Benchmark for ScGa2 (Imma)

Volume. Calculations give 18.16 Å³/atom with PBE, 17.49 Å³/atom with r²SCAN+rVV10 and 17.69 Å³/atom with r²SCAN. In the lab it is 18.06 Å³/atom (diffraction).